Computed values

NdVO4 in P21/c was studied in r²SCAN (remark: 4f moments left out), where its net magnetic moment equals 0.00 μB/atom.
orthorhombic KNa2AuO2 in Pnnm, #58 was studied in r²SCAN, where its volume equals 17.9 Å³/atom. Experiment gives it a volume of 18.71 Å³/atom (diffraction).
Within r²SCAN, monoclinic Sc2Nb2N5H in C2, #5 is found to have a net magnetic moment of 0.00 μB/atom.
Within r²SCAN+rVV10, orthorhombic Li2MgCl4 in Cmmm, #65 is found to have a volume of 19.0 Å³/atom.
Within the study of adsorption in HSE06+D4 (starting from r²SCAN's structures), trigonal Sc12Hf11WN24(01-12) surface in P-3m1, #164 is found to have an adsorption energy of H by HSE06+D4 of -0.72 eV, an adsorption energy of N by HSE06+D4 of -1.07 eV and an adsorption energy of H less that of N by HSE06+D4 of 0.35 eV.
Within r²SCAN, orthorhombic LaAg7Al5 in Imm2, #44 is found to have a density of 7.32 g/cm³, an energy above competing phases of 0 meV/atom, a cohesive energy of 3.45 eV/atom and a states at Fermi level of 0.34 per eV per atom.
Within r²SCAN+rVV10, orthorhombic titanium tribromide (TiBr3) in Fddd, #70 is found to have a net magnetic moment of 0.00 μB/atom.
Within r²SCAN, Mg23ZnSb4As4N8 in Pmm2 is found to have a formation energy of -0.78 eV/atom.
cubic Na6O(SeO4)2 in Fm-3m, #225 was studied in HSE, where its calculated band gap equals 3.27 eV.
Within HSE, trigonal TiGeSiO6 in P321, #150 is found to have a formation energy of -2.52 eV/atom.
Within r²SCAN+rVV10, hexagonal KHf2Au3Ga3 in P-6m2, #187 is found to have a volume of 20.9 Å³/atom.
Within r²SCAN, the (20-21) surface of D019 Co3Pt in P63/mmc is found to have a work function of 4.84 eV.
HfZr3Sn4O12 in Pc was studied in r²SCAN, where its volume equals 14.9 Å³/atom.
Within r²SCAN, trigonal Ni12Cu2Al13Ge2(0001) surface in P-3m1, #164 (slab: large) is found to have an adsorption energy of Cl by r2SCAN of -0.06 eV.
Within r²SCAN+U+rVV10, rhombohedral TlFe(CO3)(SeO3) in R-3, #148 is found to have a shear modulus of 23 GPa and a Young's modulus of 60 GPa.
Within r²SCAN, monoclinic Sn3VMo3SbO16 in P21/m, #11 is found to have an energy above competing phases of 88 meV/atom.
Sr2Mn2O5 in Pbam was studied in r²SCAN, where its volume equals 12.5 Å³/atom. When Sr2Mn2O5 (Pbam) is measured, the volume is 12.58 Å³/atom (diffraction).
Within r²SCAN, tetragonal LiPd4(121) surface in I4/m, #87 is found to have a work function of 4.76 eV.
Within the study of a defect (r²SCAN, along one configuration coordinate), N on O's site in Cu7GaAl6O14 in R-3 is found to have a room-temperature width of the acceptor's emission band of 0.22 eV.
hexagonal LiZrTiTaC2S2 in P63mc, #186 was studied in r²SCAN, where its net magnetic moment equals 0.00 μB/atom.
Within HSE, monoclinic K3DySc2O6 in C2/m, #12 (remark: 4f levels left out) is found to have a calculated band gap of 5.39 eV.
triclinic Sm(SeO4)(OH) in P-1, #2 was studied in HSE (remark: 4f levels left out), where its calculated least direct gap equals 5.53 eV and its calculated band gap with spin-orbit coupling equals 5.53 eV.
Within r²SCAN+rVV10, hexagonal Li9La2Mg3As7 in P-6, #174 is found to have a formation energy of -1.01 eV/atom.
orthorhombic MnTiO4 in P21212, #18 was studied in HSE, where its calculated least direct gap equals 2.92 eV.